| Crystal | Space group | System | Functional | Remark | Result | experimental value |
|---|---|---|---|---|---|---|
| O6 Pb2 Sn1 Zr1 | Pmm2 | - | TPSS | - | calculated band gap 2.76 eV | - |
| Ir1 Ni1 Si2 Ti2 | P2$_1$/m | - | WC | - | calculated band gap 0.00 eV | - |
| Bi1 S4 Sb1 Sn1 | I$\bar{4}$m2 | - | GGA-PBE | - | atomic volume 25.8 Å^3/atom | - |
| ordered In$_{0.5}$Ga$_{0.5}$N | P3m1 | under 6 GPa | GGA-PBEsol | - | calculated band gap 0.42 eV | In0.5Ga0.5N (alloy, wurtzite, P63mc): band gap 1.75 eV (film, 295 K, optical absorption) |
| Ca6SnPbO2 | Fm-3m | - | GGA-PBE | - | VRH shear modulus G 44.20 GPa; aggregate Young's modulus Y (VRH) 103.9 GPa; c$_{11}$ 102.8 GPa; c$_{12}$ 28.55 GPa; c$_{44}$ 49.67 GPa; Poisson's ratio (Hill) 0.175 | - |
| Pt2Pd3Ge2Sn3 | P3m1 | at 6 GPa | SCAN | - | DOS near E$_F$ (about ±0.2 eV) 0.436 states/eV per atom | - |
| AgIn2Sn2 | I4/mmm | - | GGA-PBEsol | - | atomic volume 23.9 Å^3/atom | - |
| MnP-type NiSi | Pnma | - | GGA-PBE | - | DOS near E$_F$ (about ±0.2 eV) 0.289 states/eV per atom | - |
| ordered Zr$_{0.5}$Ti$_{0.5}$GeSi | F222 | ε$_{biax}$ = +1.5% in the (001) plane, all other strains zero | GGA-PBE | - | DOS near E$_F$ (about ±0.2 eV) 0.363 states/eV per atom; total energy per atom referenced to zero strain 6.071 meV atom⁻¹; mean in-plane stress (negative in compression) 3.964 GPa | - |
| Bi1 Li2 Nb1 O6 | R3 | -1.5% (0001) biaxial strain | GGA-PBEsol | - | average electron effective mass 0.60 m0 | - |
| Mo1 O5 V1 | - | atomically thin sheet, -1% in-plane uniaxial strain perpendicular to the shortest lattice vector | GGA-PBEsol | doubtful | maximum atom-resolved spin moment 0.338 Bohr magnetons | - |
| ordered MoS$_{0.5}$Se$_{1.5}$ | - | atomically thin sheet, biaxial in-plane strain ε = -0.75% | GGA-PBEsol | doubtful | CBM depth below vacuum 4.02 eV | - |
| ordered Sn$_{0.5}$Ge$_{0.5}$S$_{0.25}$Te$_{0.75}$ | Cm | +1% (010) biaxial strain | GGA-PBE | - | calculated direct band gap 0.517 eV | - |
| Ag1 Co4 Cu3 | I4/mmm | uniaxial strain ε = +0.8% along [001] | GGA-PBE | - | a-axis length 3.542 Å; c 15.60 Å; mass density 9.065 g cm⁻³; average nearest-neighbor distance ⟨d$_{NN}$⟩ 2.505 Å; minimum first-shell coordination distance d$_{min}$ of Cu 2.505 Å; maximum first-shell bond length around copper 2.701 Å | - |
| Ti3MoSi3Ge | Pmm2 | +2.4% biaxial strain in the (001) plane, other dimensions held | GGA-PBEsol | - | average nearest-neighbor distance ⟨d$_{NN}$⟩ 2.581 Å; minimum first-shell coordination distance d$_{min}$ of Ge 2.629 Å; maximum first-shell bond length around germanium 2.954 Å | - |
| B2 HfRu | - | -3% (110) biaxial strain | MACE-MPA-0 (machine-learned potential) | - | atomic volume 16.5 Å^3/atom | unstrained HfRu (Pm-3m): volume 16.90 Å³/atom (diffraction) |